First-principles data

- C14H16N6O4 in #4: r2SCAN+rVV10 average volume per atom 9.4 Å³ per atom
- Ru4ZrSc3 in #166: r²SCAN average volume per atom 16.5 Å³ per atom
- AuPd4 in #71: r²SCAN average volume per atom 15.5 Å³ per atom
- TlMnPaSe4 in P21/m: r2SCAN+rVV10 average volume per atom 27.0 Å³ per atom
- C20H24N2O6 in #2: r2SCAN+rVV10 average volume per atom 8.7 Å³ per atom
- Sc2Ac2Ge2C in #139: r²SCAN average volume per atom 24.6 Å³ per atom
- RhCo3Se8 in #12: r2SCAN+rVV10 average volume per atom 18.2 Å³ per atom
- MnBeNaSe3 in #63: r²SCAN average volume per atom 20.9 Å³ per atom
- BaInTeO6 in P312: r²SCAN average volume per atom 16.3 Å³ per atom
- Ni9Sc2Ba in #166: r²SCAN average volume per atom 13.9 Å³ per atom
- Ca2RbCs3F9 in #164: r²SCAN average volume per atom 20.9 Å³ per atom
- IrFe14V in #65: r²SCAN average volume per atom 12.0 Å³ per atom
- PaInLi2Br8 in #10: r2SCAN+rVV10 average volume per atom 32.6 Å³ per atom
- UNiRbTe3 in #11: r2SCAN+rVV10 average volume per atom 33.4 Å³ per atom
- GaAgS2 in #31: r²SCAN average volume per atom 21.8 Å³ per atom; vs observed: GaAgS2 (I-42d): volume = 21.30 Å³/atom (diffraction)
- ZrCeSr2O6 in #14: r²SCAN average volume per atom 14.9 Å³ per atom